crystal	symmetry	system	method	result	lab value
melilite-type Ba2FeGe2O7	-	-	r2SCAN	ΔE_f -2.31 eV per atom	-
trigonal MgGeTeO6	P-31c	-	r2SCAN	electronic dielectric permittivity ε_el (r2SCAN meta-GGA) 3.42	-
monoclinic LiDyO2	P21/c	-	r2SCAN	cell volume per atom 12.9 Å³/atom	volume = 13.18 Å³/atom (diffraction)
monoclinic Ta5Mo11	Pm	-	r2SCAN	cell volume per atom 16.3 Å³/atom	-
double perovskite La2NiTiO6(010)	-	-	r2SCAN+U	H adsorption energy at an anion site -0.15 eV	-
tetragonal Ag2MgSiTe4	I-42m	-	HSE06	calculated energy gap 1.42 eV	-
BiSb3Te6	R3m	-	r2SCAN+rVV10	cell volume per atom 33.4 Å³/atom	-
AlB2-type manganese diboride	-	-	r2SCAN	site magnetic moment (max.) 2.90 μ_B; magnetization 0.00 T; magnitude of the spin polarisation P at the Fermi energy 0.00 %; energetic preference for ferromagnetism over the lowest-lying alternative ordering -212 meV per magnetic atom	ordered moment = 2.6 μB (for Mn, 77 K), saturation moment per atom = 0.19 μB (per Mn atom, corrected for Mn3B4 impurity)
α-arsenic	-	-	r2SCAN+D4	bulk modulus K 40 GPa	bulk modulus = 59 GPa
AlN	F-43m	(110) surface	r2SCAN	E_surf 2.52 J/m²	-
rhombohedral TlBiTe2 (thallium bismuth telluride)	R-3m	V_Tl^{0}	r2SCAN+rVV10	net moment change per monovacancy (ΔM_vac) 0.00 μ_B	-
orthorhombic NaMn2N3	Cmc21	V_N^{0}	r2SCAN	net moment change per monovacancy (ΔM_vac) 0.93 μ_B	-
orthorhombic Rb2SrBr4	Pbam	-	r2SCAN+U, at the ground state's structure	estimated energy of the trivalent cerium 5d state below the bottom of the conduction band 1.68 eV	-
scheelite-type barium tungstate(001)	I41/a	-	HSE06, as a correction to r2SCAN+rVV10	HSE06 ionization potential 8.08 eV; E_vac − E_CBM (HSE06, most stable face) 1.67 eV	-
MgCd2O3	Cmc21	-	HSE06	cell volume per atom 14.6 Å³/atom	-
PdAg6	R-3m	(10-17) surface	r2SCAN	E_vac − E_F 4.39 eV	-